Simulation summary

r²SCAN gives Pd$_2$In (Pnma) a DOS within ~0.4 eV of E$_F$ of 0.381 states/eV per atom. GGA-PBEsol gives Sn$_3$Pb$_3$Se$_5$Te (P3m1) a formation energy of -0.46 eV/atom. GGA-PBEsol gives KInBr$_3$ (R3) a θ$_D$ from elastic constants of 123.2 K. PBEsol+DMFT gives Pd$_2$AuIn (P4/mmm) a long-time d-shell moment in the paramagnet (maximum over sites) of 0.003 μB, a largest instantaneous d-shell magnetic moment of 0.666 μB and an effective mass enhancement of 1.015. PBEsol+DMFT predicts that Ag$_2$NiAl$_4$ (R$\bar{3}$m) has a long-time d-shell moment in the paramagnet (maximum over sites) of 0.016 μB, a largest instantaneous d-shell magnetic moment of 0.926 μB and an effective mass enhancement of 1.059. PET-OMat-S (machine-learned potential) predicts that Nb$_2$Fe$_3$Al (P4/mmm) has a c$_{44}$ of 70.70 GPa, a Poisson's ratio ν$_H$ in the Hill approximation of 0.323, a speed of sound (longitudinal, polycrystalline) of 6.036 km s⁻¹, a shear sound speed (polycrystalline) of 3.084 km s⁻¹ and a θ$_D$ from elastic constants of 430.6 K. r²SCAN gives Y$_3$Rh$_2$Au (P4/mmm) (remark: doubtful: it includes the strain energy of another functional's geometry) a formation energy of -0.91 eV/atom. TASK gives Sn$_2$H$_7$N$_3$O$_2$ (P$\bar{1}$) (remark: doubtful) a directionally averaged hole effective mass (harmonic mean) of 1.726 m0. LDA gives C$_2$H$_6$N$_{10}$S$_2$ (P$\bar{1}$) (+1% biaxial strain in (001), no Poisson relaxation) a calculated smallest valence-to-conduction band gap at the same k-point of 2.324 eV. HSE gives Ca$_3$CdNb$_2$O$_9$ (P$\bar{3}$m1) (remark: doubtful: it includes the strain energy of another functional's geometry) a formation energy of -2.62 eV/atom. SOGGA predicts that Fe$_3$Ni (Immm) (at 4 gigapascals) has a magnetic moment of 2.04 μ_B/atom. GGA-PBEsol predicts that YNiCuZn (R3m) (ε_[11$\bar{2}$0] = +2%, uniaxial) has a DOS within ~0.2 eV of E$_F$ of 0.560 states/eV per atom, an average electron speed at the Fermi level of 5.130 10⁵ m/s, an E$_{strain}$ of 2.433 meV per atom and a longitudinal stress in uniaxial tension (+) or compression (−) of 2.413 GPa. HSE predicts that Cs$_3$NbO$_4$ (Imm2) has a calculated smallest valence-to-conduction band gap at the same k-point of 4.778 eV. r²SCAN predicts that Ba$_2$In$_5$Al$_3$ (P$\bar{4}$m2) (-1.5% biaxial strain parallel to (001)) has an average volume per atom of 26.9 Å3/atom. HSE06+D3(BJ) predicts that C$_{20}$H$_{28}$Cl$_2$O$_4$ (P2$_1$/c) has an incompressibility of 9 GPa. r²SCAN predicts that Ru7Rh2Ni (P3m1) has an average volume per atom of 13.3 Å3/atom. GLLB-SC gives strontium dioxide (SrO$_2$) (C2/c) (shear strain of +0.75% between the [010] and [001] directions) (remark: doubtful: the differences between the cells may be largely numerical noise or rounding) an average electron effective mass of 1.33 m0. LDA predicts that fcc argon (at 3 gigapascals) (remark: doubtful) has a directionally averaged hole effective mass (harmonic mean) of 1.344 m0. HSE gives rubidium triiodoplumbate (RbPbI$_3$) (R$\bar{3}$c) a calculated smallest valence-to-conduction band gap at the same k-point of 2.405 eV and a directionally averaged hole effective mass (harmonic mean) of 0.246 m0. HSE predicts that NbPt$_2$Al$_5$ (I4/mmm) has an average volume per atom of 15.3 Å3/atom. HSE gives V$_4$AuAlGe$_2$ (P$\bar{6}$m2) a DOS within ~0.2 eV of E$_F$ of 0.701 states/eV per atom. HSE gives CsRbCdFeH$_6$ (P3m1) (at the lattice parameters of CsRbMgFeH$_6$) a c$_{33}$ of 179.9 GPa, a c$_{44}$ of 4.94 GPa and a Poisson's ratio ν$_H$ in the Hill approximation of 0.294. SevenNet-0 (machine-learned potential) gives TiCo$_2$IrSi$_5$ (P3m1) (+0.5% biaxial strain parallel to (0001)) an E$_{strain}$ of 0.390 meV per atom and an average in-plane stress (σ$_{xx}$ + σ$_{yy}$)/2 (tensile > 0) of 0.891 GPa. r²SCAN predicts that TiRhPdGa (F$\bar{4}$3m) has a DOS within ~0.2 eV of E$_F$ of 0.786 states/eV per atom and an average electron speed at the Fermi level of 2.957 10⁵ m/s. rev-vdW-DF2 predicts that Zr$_3$Te$_2$ (I4/mmm) (+3% biaxial strain parallel to (001)) has an average volume per atom of 26.0 Å3/atom. SevenNet-0 (machine-learned potential) gives FeCo2Ru5 (Cmmm) (remark: not the ground state; doubtful: it relaxed to a cell whose proportions differ from the given one's by over 8%) a formation energy of 0.10 eV/atom. MACE-MPA-0 (machine-learned potential) predicts that PdPtTe$_4$ (Pca2$_1$) has a Voigt–Reuss–Hill shear modulus of 24.31 GPa, a VRH Young's modulus of 65.01 GPa, a Poisson's ratio ν$_H$ in the Hill approximation of 0.337, a speed of sound (longitudinal, polycrystalline) of 3.323 km s⁻¹, a shear sound speed (polycrystalline) of 1.648 km s⁻¹ and a θ$_D$ from elastic constants of 188.1 K. r²SCAN+D3(BJ) predicts that carbon bisulfide (CS$_2$) (P4$_2$/mnm) (remark: doubtful) has a directionally averaged hole effective mass (harmonic mean) of 0.985 m0. As measured, ZrMo2 (Fd-3m) has a = 7.548 Å (diffraction) and a density of 8605 kg/m³ (C15 Laves, polycrystal, theoretical density from lattice constant, XRD). r²SCAN gives C15 ZrMo$_2$ (Fd$\bar{3}$m) a lattice parameter a of 7.600 Å, a volumetric mass density of 8.567 g/cm³ and an average distance from each atom to its closest neighbor of 2.842 Å. PBEsol+D3(BJ) predicts that KNaSr2Cl6 (R3) (+2.25% uniaxial strain along [11-20]) has a calculated smallest valence-to-conduction band gap at the same k-point of 5.346 eV. WC gives Sc$_5$NiAg$_4$ (P4/mmm) a DOS within ~0.2 eV of E$_F$ of 0.862 states/eV per atom. M11 predicts that PbSnMgTe$_3$ (C2/m) (C2 atomic arrangement with 57% mixed pairs) (remark: doubtful: a label or description may not fit the structure that was computed) has a median energy of optical excitations of 6.829 eV.